Calculated properties

According to LDA, ordered Hf0.5Zr0.5N (P-3m1, no. 164) (-1.5% uniaxial strain parallel to [11-20]) has a volume of 11.3 Å³ per atom.

At the r²SCAN level, LaCrO3 (Pnma, no. 62) (using the YCrO3 cell parameters) shows a largest spin moment on one atom of 2.312 μB. As measured, unstrained LaCrO3 (perovskite, Pnma) has an ordered moment of 2.8 μB (for Cr).

According to PBEsol, a nanosheet of SnZrSe4 has a density of states within about 0.2 eV of the Fermi level of 0.201 states/eV per atom.

According to PBEsol, AlLi (P-6m2, no. 187) (using the AlZn cell parameters) has a density of states within about 0.2 eV of the Fermi level of 0.268 states/eV per atom and a mean Fermi velocity of 9.304 10⁵ m/s.

According to PBEsol, wüstite (FeO) (I4/mmm before relaxation) has a magnetic moment of 2.00 μB per atom.

According to PBE+D3(BJ), Sb2GaP3 (Imm2, no. 44) (remark: doubtful: it includes the strain energy of another functional's geometry) has a formation energy of 0.02 eV per atom.

According to PBEsol, a nanosheet of WCrO6 (using the WMoO6 cell parameters) (remark: doubtful) has a mean distance to the nearest neighbour of 1.730 Å, a height between the outermost atoms of 5.966 Å and a mean distance from the Cr site to its 5 nearest neighbours of 1.846 Å.

At the PBE level, InGaAsSb (P3m1, no. 156) shows an elastic constant C44 of 21.35 GPa.

At the PBEsol level, ScCuS2 (P3m1, no. 156) (-0.8% uniaxial strain parallel to [0001]) shows a lattice constant a of 3.710 Å, a lattice constant c of 5.870 Å, a density of 4.096 g/cm³, a mean distance to the nearest neighbour of 2.320 Å, a shortest distance from S to its first shell of neighbours of 2.240 Å and a longest distance from S to its first shell of neighbours of 2.525 Å. Experiment gives unstrained ScCuS2 (trigonal, P3m1) a = 3.729, c = 6.099 Å.

At the PET-OMat-S (machine-learned potential) level, YHf2Ta (Pmm2, no. 25) (under biaxial strain of -2.4% in the (001) plane) shows a volume of 22.7 Å³ per atom.

At the PBEsol level, MgCdZnS3 (P3m1, no. 156) (under biaxial strain of +1.2% in the (0001) plane) shows an electron effective mass of 0.17 electron masses.

At the PET-MAD-S 1.6 (machine-learned potential) level, Ca4Bi2PN (Amm2, no. 38) shows a lowest optical phonon at the zone centre (negative if imaginary) of -98.63 cm⁻¹.

At the r²SCAN level, Ag3SnP7 (P2_1/m, no. 11) (under biaxial strain of +3% in the (001) plane) shows a lattice constant a of 6.569 Å, a lattice constant b of 11.47 Å, a lattice constant c of 6.481 Å, a density of 4.744 g/cm³, a mean distance to the nearest neighbour of 2.327 Å and a shortest distance from Sn to its first shell of neighbours of 2.670 Å. Measurements on Ag3SnP7 (P21/m) find a = 6.36, b = 11.071, c = 6.518 Å (diffraction structure determination, on the paper's own axes).

At the PBE level, CrNbN2 (P3m1, no. 156) shows a volume of 11.8 Å³ per atom.

According to PBEsol, ordered Ge0.375Si0.625 (Amm2, no. 38) (under biaxial strain of -1% in the (100) plane) has a longest distance from Ge to its first shell of neighbours of 2.417 Å and a strain normal to the (100) plane of 0.532 %.

At the PBE level, Ge3Hf3N8 (P-6, no. 174) shows a density of 6.797 g/cm³, a mean distance to the nearest neighbour of 1.926 Å, a lattice constant a of 8.616 Å, a lattice constant c of 3.289 Å and a mean distance from the Hf site to its 4 nearest neighbours of 2.042 Å.